Computed values

* C₅H₈BrIN₂OS (space group P1̄): r2SCAN+rVV10 minimum hydrogen–nitrogen bond distance d_min 1.02 Å, minimum carbon–hydrogen bond distance d_min 1.09 Å, minimum carbon–oxygen bond distance d_min 1.22 Å, minimum carbon–nitrogen bond distance d_min 1.32 Å, minimum carbon–sulfur bond distance d_min 1.69 Å, minimum sulfur–iodine bond distance d_min 2.58 Å
* Pt₆MgSb (space group P4/mmm): r2SCAN meta-GGA number of 5d electrons per platinum atom in filled states 9.1, occupied Pt 5d band center relative to the Fermi level -3.41 eV, number of 5s electrons per antimony atom in filled states 1.7, occupied Sb 5s band center relative to the Fermi level -10.05 eV, number of 5p electrons per antimony atom in filled states 3.0, occupied Sb 5p band center relative to the Fermi level -5.89 eV
* ZnNi3B4O10 (space group P1): r2SCAN+U average Bader volume of Zn 8.9 Å³, average Bader volume of Ni 8.9 Å³, average Bader volume of B 1.5 Å³, average Bader volume of O 12.8 Å³
* Al₅Zn₁₂Ca₂ (space group R3̄m): r2SCAN meta-GGA volume per atom 16.4 A^3/atom
* ZnNa₄As₂ (space group R3̄m): r2SCAN+rVV10 minimum zinc–arsenic bond distance d_min 2.28 Å, minimum sodium–arsenic bond distance d_min 2.94 Å
* AlNi₂Y₂ (space group Immm): r2SCAN meta-GGA elastic constant C44 22.6 GPa, elastic constant C55 34.8 GPa, elastic constant C66 56.4 GPa
* VNi₂S₄ (space group Imma): r2SCAN meta-GGA V atomic magnetic moment μ(V) 1.38 μB
* NiFe (space group I4₁/amd): r2SCAN meta-GGA net spin moment 1.84 μB per atom [lab value: NiFe (alloy, Fm-3m): saturation moment per atom = 1.64 μB (magnetic induction)]